Calculated properties

| Formula | Space group | Case | Method | Remark | Result | observed |
|---|---|---|---|---|---|---|
| TiTaWCo9 | P3m1 | +1.2% uniaxial strain along [0001] | r2SCAN | - | average volume per atom 11.4 Å^3/atom | - |
| FeMnNi | Fmm2 | +2% uniaxial strain along [100] | PBEsol | - | net magnetic moment μ 0.00 μ_B/atom | - |
| MoSeTe | P-3m1 | biaxial ε_∥ = -2.4%, (0001) plane | PBE+D3(BJ) | without LO-TO splitting | highest Γ-point phonon frequency 328 cm-1 | - |
| Mg4ZnO5 | R-3m | -1% uniaxial strain along [0001] | SevenNet-0 (machine-learned potential) | - | ΔE vs. the undeformed cell 0.724 meV/atom; σ (uniaxial, tension positive) -2.371 GPa | - |
| ZrSi5N8 | Pm | - | PET-OMAD-S+D3(BJ) (machine-learned potential) | - | formation energy from the elements -1.24 eV per atom | - |
| silver gold oxide (AgAu3O2) | R-3m | - | PBEsol | - | average volume per atom 17.2 Å^3/atom | - |
| ruthenium cobalt nickel silicide (RuCo2NiSi8) | Pmmm | - | r2SCAN+rVV10 | - | average volume per atom 13.1 Å^3/atom | - |
| titanium oxide (TiO2) | P3_121 | biaxial ε_∥ = -2%, (0001) plane | PET-OMAD-S+D3(BJ) (machine-learned potential) | - | ΔE vs. the undeformed cell 0.769 meV/atom; direction-averaged in-plane stress σ_ip (positive for tension) -0.412 GPa | - |
| BN | P-6m2 | sheared by +2.25% between the [1-100] and [0001] axes | rev-vdW-DF2 | doubtful: differences from other cells or methods may come from unequal k-meshes, smearings or other settings; without LO-TO splitting | highest Γ-point phonon frequency 1345 cm-1 | unstrained BN (hexagonal, P63/mmc): highest zone-centre phonon = 1370 cm⁻¹ (Lorentz oscillator parameters from literature infrared data) |
| BaNi2P2O8 | R-3 | +0.5% biaxial strain in the (10-10) plane | r2SCAN | - | net magnetic moment μ 0.00 μ_B/atom | - |
| silver indium iodide (AgInI2) | - | isolated sheet, uniaxial Δa/a_0 = +1.6%, with a the shortest lattice vector | PBE | doubtful | directionally averaged hole effective mass (harmonic mean) 0.934 m_e | - |
| Mo2S3Se | P3m1 | ε_[11-20] = +0.5%, uniaxial | PET-MAD-S 1.6+D3(BJ) (machine-learned potential) | - | average volume per atom 18.5 Å^3/atom | - |
| spinel Ni2CoS4 | Fd-3m | - | PBE | - | DOS within ~0.4 eV of E_F 0.509 states/eV per atom | - |
| SiSe2 | P3_121 | - | LDA | doubtful: it includes the strain energy of another functional's geometry | energy relative to the P6222 phase -186.1 meV/atom | - |
| manganese sulfide (MnS2) | Pnma | biaxial ε_∥ = +0.8%, (001) plane | PBEsol | - | net magnetic moment μ 0.00 μ_B/atom | - |
| CuAsBr4 | C2/m | at 1.5 GPa | MACE-MPA-0+D3(BJ) (machine-learned potential) | without LO-TO splitting | highest Γ-point phonon frequency 224 cm-1 | - |